When ordered AlIn$_{0.5}$Ga$_{0.5}$O$_{3}$ [P$\bar{3}$m1] is calculated with DFT (LDA), the mean electron mass is 0.29 electron masses.
When Cd2MnO4 [Fmmm] (at 5 GPa) is calculated with DFT-PBEsol, the net moment is 0.0 μB per atom.
When Ga0.75Al0.25As (alloy, F-43m) is measured, the band gap is 1.81 eV (film, 300 K, direct, reflectivity). When ordered Ga$_{0.75}$Al$_{0.25}$As [P3m1] (at 1 GPa) is calculated with DFT (LDA), the calculated smallest direct gap is 0.702 eV.
We ran revTPSS on NiGe$_{2}$ (nickel germanide) [Cmce] and found that its density of states within about 0.4 eV of the Fermi level is 0.373 states/eV per atom.
We ran TPSS on HfZr2O6 [I4/mmm] (at 6 GPa) and found that its calculated smallest direct gap is 3.865 eV.
We ran PET-MAD-S 1.6 (machine-learned potential) on ZrMoN$_{2}$ (zirconium molybdenum nitride) [P$\bar{6}$m2] and found that its elastic constant C44 is 142.8 GPa.
When GeSb$_{2}$S$_{4}$ [I$\bar{4}$m2] is calculated with PW91, the volume is 24 Å³ per atom.
We ran DFT-PBEsol on YPtSn2 [P4/mmm] and found that its energy of formation is -0.7 eV per atom.
When LaYCuO4 [Aem2] is calculated with DFT-PBE, the lattice constant a is 5.609 Å, the lattice constant b is 5.249 Å, the lattice constant c is 12.65 Å, the density is 6.337 g/cm³, the mean distance to the nearest neighbour is 2.096 Å and the shortest distance from La to its first shell of neighbours is 2.243 Å.
When monoclinic RbTaO$_{3}$ (+2.4% uniaxial strain along [010]) is calculated with PET-OMAD-S (machine-learned potential), the energy relative to the unstrained cell is 3.511 meV/atom and the uniaxial stress, positive in tension is 2.868 GPa.
We ran HSE06@PBE on Ga7AlP8 [P3m1] (-3% biaxial strain in the (0001) plane) and found that its calculated smallest direct gap is 2.766 eV.
When ordered Sc$_{0.375}$Ga$_{0.25}$Al$_{0.375}$N [P3m1] (on the lattice of In3Ga2Al3N8) is calculated with DFT-PBE, the mean distance to the nearest neighbour is 1.994 Å and the mean distance from the Sc site to its 4 nearest neighbours is 2.090 Å.
When ordered Ta$_{0.5}$Nb$_{0.5}$C [P$\bar{6}$] (on the lattice of TaNbN2) is calculated with DFT-PBEsol, the density of states within about 0.4 eV of the Fermi level is 0.580 states/eV per atom.
We ran DFT-r2SCAN on ordered Sn$_{0.25}$Si$_{0.25}$Ge$_{0.5}$ [P3m1] and found that its density of states within about 0.2 eV of the Fermi level is 0.050 states/eV per atom.
When RuSi$_{2}$ (ruthenium silicide) [Fm$\bar{3}$m] is calculated with DFT-r2SCAN, the density of states within about 0.2 eV of the Fermi level is 0.695 states/eV per atom.
Experimentally, BiSbSe2Te (alloy, R-3m) has a bulk modulus of 46.5 GPa (high-pressure X-ray diffraction). We ran SevenNet-l3i5+D3(BJ) (machine-learned potential) on BiSbSe$_{2}$Te [R3m] and found that its bulk modulus is 33 GPa.
We ran DFT-PBE on arsenopyrite (FeAsS) (+1% biaxial strain in the (100) plane) and found that its mean electron mass is 2.87 electron masses.
When ordered Sn$_{0.25}$Ge$_{0.75}$ [P6$_{3}$mc] (-3% uniaxial strain along [0001]) is calculated with GFN1-xTB (tight binding), the volume is 26 Å³ per atom.
We ran DFT-r2SCAN on ordered Sn$_{0.25}$Ge$_{0.375}$Si$_{0.375}$ [Pm] (+2.4% biaxial strain in the (001) plane, other dimensions held) and found that its energy relative to the unstrained cell is 13.91 meV/atom and its mean in-plane stress, positive in tension is 3.679 GPa.
We ran PET-MAD-S 1.6 (machine-learned potential) on ordered InP$_{0.25}$As$_{0.75}$ [Pmm2] (-1.2% biaxial strain in the (001) plane) and found that its volume is 27 Å³ per atom.
We ran GFN1-xTB (tight binding) on Al8P3As5 [Amm2] (remark: without LO-TO splitting) and found that its top optical phonon is 411 cm⁻¹.
When SrGeMoO6 [P312] is calculated with DFT-PBE, the lattice constant a is 5.151 Å, the lattice constant c is 5.405 Å, the density is 4.709 g/cm³ and the mean distance to the nearest neighbour is 1.996 Å.
We ran MACE-MPA-0 (machine-learned potential) on ordered Zr$_{0.4}$Ti$_{0.6}$N [I4/mmm] and found that its energy of formation is -1.7 eV per atom.
We ran MACE-MPA-0 (machine-learned potential) on Cu$_{3}$Au$_{3}$Sn$_{2}$ intermetallic [P$\bar{6}$m2] and found that its volume is 18 Å³ per atom.